First-principles data

At the DFT (PBEsol) level, monoclinic LiNiO2 [C2/m] (remark: doubtful: it includes the strain energy of another functional's geometry) shows an energy relative to the R-3m phase of -2.30 meV per atom. According to DFT (PBEsol), Ni [Fm-3m] has a Debye temperature (elastic) of 514.8 K. Measurements on it find a Debye temperature of 375 K (coarse-grained). According to DFT (PBE), tetragonal LaFe2Si2 [I4/mmm] (in the LaRu2Si2 lattice) has a ρλ product along [001] of 11.48 10⁻¹⁶ Ω m². According to DFT (PBEsol), monoclinic AgHg2GaO4 [P2/m] has a volume per atom of 14 Å³/atom. According to PET-MAD-S 1.6 (machine-learned potential), GeSc2Se2Te2 [I-4m2] has a lowest zone-centre optic mode frequency (negative when imaginary) of -83.09 cm-1. According to DFT (PBE), Sb3O7F [Cmmm] (+2% biaxial strain in the (010) plane) has a maximum distance from O to its first-shell neighbors of 2.129 angstrom and a strain component in the direction normal to (010) of -0.602 %. At the DFT (r2SCAN) level, rock-salt HfN [Fm-3m] shows an elastic stiffness constant C44 of 131.5 GPa, a polycrystalline Poisson's ratio ν (Hill average) of 0.254, a longitudinal sound speed in the polycrystalline material of 6.121 km/s, a polycrystalline shear wave velocity of 3.517 km/s and a Debye temperature (elastic) of 515.6 K. Experiment gives it a C44 of 150 GPa (rock salt), a Poisson's ratio of 0.25 (cubic) and a Debye temperature of 291 K (NaCl type, 298 K, diffraction, X-ray Debye-Waller factors). At the DFT (r2SCAN) level, monoclinic PtCo2NiB4 [Pm] (biaxially strained by -1% in the (100) plane) shows a DOS within ~0.2 eV of EF of 0.486 states/eV per atom, a strain-induced change in total energy of 2.050 meV per atom and a mean in-plane normal stress in the tension-positive convention of -3.781 GPa. At the PBE+D3(BJ) level, trigonal Al2AsSb [P3m1] shows a me* of 0.11 m_e. According to PW91, anatase HfO2 [I41/amd] has a shear modulus (VRH average) of 42.25 GPa, a Young's modulus (Voigt–Reuss–Hill average) of 117.7 GPa, an elastic stiffness constant C11 of 353.5 GPa, an elastic stiffness constant C12 of 97.80 GPa and an elastic stiffness constant C13 of 136.6 GPa. In experiments on HfO2 (P21/c), the shear modulus is 109.2 GPa (powder, sonic resonance at room temperature). In experiments on HfO2 (phase not stated), the Young's modulus is 220 GPa. According to DFT (PBE), cubic GeTe [Fm-3m] has a volume per atom of 27 Å³/atom. Experimentally, it has a volume of 27.16 Å³/atom (diffraction). According to DFT (PBE), tetragonal Ba2ZrTiO6 [P4mm] (biaxially strained by +3% in the (110) plane) has a mean in-plane normal stress in the tension-positive convention of 6.434 GPa. According to DFT (PBE), TiRuIrAl [P4mm] (remark: doubtful) has an elastic stiffness constant C44 of 112.8 GPa, a polycrystalline Poisson's ratio ν (Hill average) of 0.282, a longitudinal sound speed in the polycrystalline material of 5.857 km/s, a polycrystalline shear wave velocity of 3.225 km/s and a Debye temperature (elastic) of 441.8 K. At the Stillinger-Weber (force field) level, trigonal Cd6Se5Te [P3m1] shows a compression modulus of 51 GPa. According to PBE+D3(BJ), monoclinic ZrVS2Se2 [Pm] (+2% strain along [001], no Poisson relaxation) has a DOS within ~0.2 eV of EF of 0.477 states/eV per atom, a spin polarization P close to the Fermi level of 79.78 %, a maximum local spin moment of 1.101 μB, a strain-induced change in total energy of 2.693 meV per atom and a uniaxial normal stress (compression negative) of 2.313 GPa. According to rev-vdW-DF2, monoclinic MnBr2 [C2/m] has a smallest first-neighbour distance of manganese of 2.673 angstrom and a maximum distance from Mn to its first-shell neighbors of 2.684 angstrom. According to DFT (PBEsol), cubic GeSi5N8 [F-43m] has a volume per atom of 9 Å³/atom. According to DFT (PBE), tetragonal TiTaMo6 [P4/mmm] (external pressure of 3 GPa) has a DOS within ~0.2 eV of EF of 0.578 states/eV per atom. At the DFT (PBE) level, rhombohedral MgPbSSe [R3m] (biaxially strained by -2.4% in the (11-20) plane) (remark: without LO-TO splitting) shows a highest Γ-point phonon frequency of 246 cm-1. According to DFT-LDA, orthorhombic Hf2ZrCN2 [Imm2] has a DOS within ~0.2 eV of EF of 0.269 states/eV per atom. According to DFT-LDA, Hf2ZrNbO8 [Pmm2] (+0.75% uniaxial strain along [100]) (remark: doubtful) has a DOS within ~0.4 eV of EF of 0.257 states/eV per atom. According to MACE-MPA-0 (machine-learned potential), orthorhombic CaCo2O4 [Cmcm] (biaxially strained by -2.25% in the (001) plane) has a strain-induced change in total energy of 5.326 meV per atom and a mean in-plane normal stress in the tension-positive convention of -3.465 GPa. At the DFT (PBEsol) level, orthorhombic TlGaPAs [Ima2] shows an E − E(Pmm2 ordering) of 0.408 meV per atom. According to PET-OMat-S (machine-learned potential), Re3Co5 [Pmm2] (+1.2% biaxial strain in the (010) plane) has a strain-induced change in total energy of 4.626 meV per atom and a mean in-plane normal stress in the tension-positive convention of 4.776 GPa. At the DFT (PBE) level, monoclinic HfZrCoP [Pm] shows a DOS within ~0.2 eV of EF of 0.783 states/eV per atom. At the DFT (r2SCAN) level, hexagonal CaZn2 [P6/mmm] shows an E_f of -0.3 eV atom⁻¹. Measurements on CaZn2 (Imma) find a formation enthalpy of -22.5 kcal/mol, or -0.325 eV/atom (298 K). According to MACE-MPA-0 (machine-learned potential), Ni8GeSi7 [Pm] has a compression modulus of 161 GPa. At the DFT (PBE) level, tetragonal ZrTiNbN3 [I4mm] (biaxially strained by -1% in the (001) plane) shows a DOS within ~0.2 eV of EF of 0.425 states/eV per atom, a strain-induced change in total energy of 4.603 meV per atom and a mean in-plane normal stress in the tension-positive convention of -6.843 GPa. At the WC level, a nanosheet of VSSe (in the MoSSe lattice) shows a calculated band gap Eg of 0.0 eV. At the SevenNet-0 (machine-learned potential) level, orthorhombic Cu5NiSn2 [Pmm2] shows a shear modulus (VRH average) of 22.87 GPa, a Young's modulus (Voigt–Reuss–Hill average) of 64.55 GPa, a polycrystalline Poisson's ratio ν (Hill average) of 0.411, a longitudinal sound speed in the polycrystalline material of 4.096 km/s, a polycrystalline shear wave velocity of 1.589 km/s and a Debye temperature (elastic) of 222.2 K. According to DFT (PBE), monoclinic SiCO4 [P21] (remark: doubtful: it includes the strain energy of another functional's geometry) has an E_f of -1.8 eV atom⁻¹. According to DFT (r2SCAN), Nb5MoC3N3 [P3m1] (-0.75% biaxial strain in the (0001) plane) has a strain component in the direction normal to (0001) of 0.403 %.